Computed values

cuprite Cu2O by PET-OMAD-S (machine-learned potential) -> average volume per atom 12.6 A^3/atom; vs expt.: volume = 12.96 Å³/atom (diffraction)
InAuPdSn intermetallic (space group P3m1) by PBEsol -> average volume per atom 20.8 A^3/atom
SrSiN2 (space group Cmce) by PBEsol -> average volume per atom 13.6 A^3/atom; vs expt.: SrSiN2 (P21/c): volume = 13.81 Å³/atom (diffraction)
Cu2As (space group P4/nmm) by PBEsol -> average volume per atom 13.7 A^3/atom; vs expt.: volume = 14.21 Å³/atom (diffraction)
karrooite (MgTi2O5) (space group Cmcm) by PBE -> average volume per atom 11.6 A^3/atom; vs expt.: volume = 11.37 Å³/atom (diffraction)
rocksalt LaSe (space group Fm-3m) by PBE -> average volume per atom 28.4 A^3/atom; vs expt.: volume = 27.82 Å³/atom (diffraction)
ScInAl2N4 (space group P3m1) by PET-MAD-S 1.6 (machine-learned potential) -> average volume per atom 12.7 A^3/atom
hafnium tin oxide (HfSnO4) (space group Cmmm) by PBEsol -> average volume per atom 12.3 A^3/atom
InAl4Sb5 (space group R3m) by PBEsol -> average volume per atom 30.3 A^3/atom
cadmium aluminum gallium telluride (CdAlGaTe4) (space group I-4) by LDA -> average volume per atom 30.9 A^3/atom
Ag2SbPS6 (space group Cm) by PET-MAD-S 1.6 (machine-learned potential) -> average volume per atom 23.7 A^3/atom
CdZn4SSe4 (space group Imm2) by PBEsol -> average volume per atom 22.8 A^3/atom
FeCrSi2 (space group P21) by PBEsol -> average volume per atom 11.2 A^3/atom
NiSi (space group Pmmn) by r2SCAN -> average volume per atom 11.4 A^3/atom; vs expt.: NiSi (Pnma): volume = 12.15 Å³/atom (diffraction)
RuNi2Al3 (space group Cmmm) by r2SCAN -> average volume per atom 12.3 A^3/atom
Si2GeSn (space group R3m) by PET-OMAD-S (machine-learned potential) -> average volume per atom 23.9 A^3/atom